According to r²SCAN, FeMg₂ [Cmcm] has an atomic volume of 18 A^3/atom.
At the GGA-PBEsol level, half-Heusler HfPtGe [F-43m] shows an atomic volume of 19 A^3/atom.
According to rVV10, MoSSe₃V [P3m1] has an atomic volume of 20 A^3/atom.
At the PET-MAD-S 1.6 (machine-learned potential) level, CdCu₂O₈V₂Zn [C2/m] shows an atomic volume of 12 A^3/atom.
At the r²SCAN+SOC level, AlAsGa₂Te₃ [Cm] shows an atomic volume of 29 A^3/atom.
At the mBEEF level, Hg₃STe₃Zn [R3m] shows an atomic volume of 31 A^3/atom.
According to r²SCAN+SOC, Ga₂SSn [I4̄2d] has an atomic volume of 25 A^3/atom.
At the r²SCAN level, Ge₅Si₃ [Pm] (ε_biax = +2.4% in the (001) plane) shows an atomic volume of 23 A^3/atom.
According to PET-OMAD-S (machine-learned potential), Pb₄SSe₃ [P4/mmm] has an atomic volume of 28 A^3/atom.
At the rev-vdW-DF2 level, Hf2TaWSi2 [P-4m2] shows an atomic volume of 17 A^3/atom.
According to PBEsol+D3(BJ), BiMg₄Sb₃Sr₂ [Amm2] has an atomic volume of 27 A^3/atom.
At the r²SCAN level, InSn [P4/mmm] shows an atomic volume of 27 A^3/atom.
At the CHGNet 0.3.0 (machine-learned potential) level, anti-NiAs-type niobium(III) nitride (uniaxial [11̄00] strain of -0.75%) shows an atomic volume of 11 A^3/atom. Experiment gives unstrained NbN (P63/mmc) a volume of 10.55 Å³/atom (diffraction).
At the PET-OMat-S (machine-learned potential) level, Mg2GeSe4 [I-42m] shows an atomic volume of 28 A^3/atom.
At the MACE-MPA-0 (machine-learned potential) level, Cl₂Fe₂OS₂Sr₂ [I4/mmm] (uniaxial [001] strain of -2%) shows an atomic volume of 21 A^3/atom.
According to mBEEF, BaLa2ZrO6 [R3] has an atomic volume of 17 A^3/atom.
According to r²SCAN, Cd₂SeTe [R3m] has an atomic volume of 32 A^3/atom.
According to r²SCAN, HfRuIrAl [F-43m] (+2% uniaxial strain along [111]) has an atomic volume of 15 A^3/atom.
According to SevenNet-l3i5 (machine-learned potential), Ga₂HfNi₄Y [P6̄m2] has an atomic volume of 16 A^3/atom.
At the r²SCAN level, AlN₃W [P2₁/m] shows an atomic volume of 13 A^3/atom.
At the r²SCAN level, tantalum(III) nitride (TaN) [Pm3̄m] shows an atomic volume of 13 A^3/atom. Experiment gives TaN (P6/mmm) a volume of 11.28 Å³/atom (diffraction).
At the r²SCAN+rVV10 level, W2MoGeC4 [P3m1] shows an atomic volume of 13 A^3/atom.
At the rMS-RPBEl level, Fe₂TiZr [P4/mmm] shows an atomic volume of 14 A^3/atom.
At the DFT-LDA level, sodium bisulfide (NaHS) [I4/m] shows an atomic volume of 15 A^3/atom.